At the HSE06 hybrid DFT level, rhombohedral In3GaP3Sb (#160) shows a theoretical energy gap of 0.74 eV.
According to DFT-LDA, rhombohedral BaB2GeO6 (#148) (-1.5% uniaxial strain along [0001]) has a theoretical energy gap of 4.05 eV.
At the r²SCAN+rVV10 level, HfTaPt10 (C2/m) shows a theoretical energy gap of 0.00 eV.
According to MN12-SX, trigonal TaNb2Si3C6 (#156) (on the lattice of TaTi2Si3C6) has a theoretical energy gap of 0.00 eV.
In the lab, unstrained Te (P3221) shows a band gap of 0.33 eV. At the r2SCAN meta-GGA level, trigonal tellurium (#152) (+3% shear strain between [0001] and [1-100]) shows a theoretical energy gap of 0.45 eV.
According to HSE06 hybrid DFT, Nb3Ru4Ir (I4/mmm) has a theoretical energy gap of 0.00 eV.
At the HSE06 hybrid DFT level, L-Mg2NF (at 5 GPa) shows a theoretical energy gap of 3.78 eV.
According to HSE06 hybrid DFT, orthorhombic IrPdO4 (#65) (+1.5% biaxial strain in the (001) plane) has a theoretical energy gap of 0.00 eV.
According to GW (G0W0 from PBEsol), tetragonal CdMgZn2Te4 (#82) has a theoretical energy gap of 2.25 eV.
According to SOGGA11-X, hexagonal YAgO2 (#194) (at 12 GPa) has a theoretical energy gap of 6.13 eV.
According to r2SCAN meta-GGA, hexagonal Ta4GeSiN2 (#187) has a theoretical energy gap of 0.00 eV.
According to HSE06 hybrid DFT, triclinic Cu2GaBTeSe3 (#1) has a theoretical energy gap of 1.87 eV.
At the HSE06 hybrid DFT level, orthorhombic In3AlPAs3 (#25) (at 4 GPa) shows a theoretical energy gap of 1.37 eV.
At the HSE12+SOC level, MgLa2GeO6 (R-3) (+3% uniaxial strain along [11-20], other dimensions held) shows a theoretical energy gap of 6.40 eV.
According to HSE06 hybrid DFT, monoclinic Ca4Mg2SbAsBi2 (#8) has a theoretical energy gap of 0.95 eV.
At the HSE03+SOC level, cubic TaRu3B (#221) shows a theoretical energy gap of 0.00 eV.
According to HSE06 hybrid DFT, Cd2Mn2SeTe3 (P3m1) (remark: not the ground state) has a theoretical energy gap of 1.45 eV.
At the AM05 level, Cu2Au (Immm) shows a theoretical energy gap of 0.00 eV.
At the DD-PBE0 level, Mg4SSe3 (Pm-3m) shows a theoretical energy gap of 2.89 eV.
At the HSE06 hybrid DFT level, cubic potassium zinc trifluoride (at 20 GPa) shows a theoretical energy gap of 6.88 eV.
In the lab, Al2O3 (α (corundum), R-3c) shows a band gap of 9.0 eV (approximate value). At the HSE06 hybrid DFT level, hexagonal aluminum(III) oxide (#194) shows a theoretical energy gap of 6.24 eV.
When unstrained AgAlS2 (chalcopyrite, I-42d) is measured, the band gap is 3.13 eV. According to r2SCAN meta-GGA, rhombohedral silver thioaluminate (#166) (-3.6% uniaxial strain along [1-100], other dimensions held) has a theoretical energy gap of 1.91 eV.
According to HSEsol, cubic PdCu4Sn (#216) has a theoretical energy gap of 0.00 eV.
According to HSE06 hybrid DFT, MnSc2S2Se2 (P1) has a theoretical energy gap of 2.78 eV.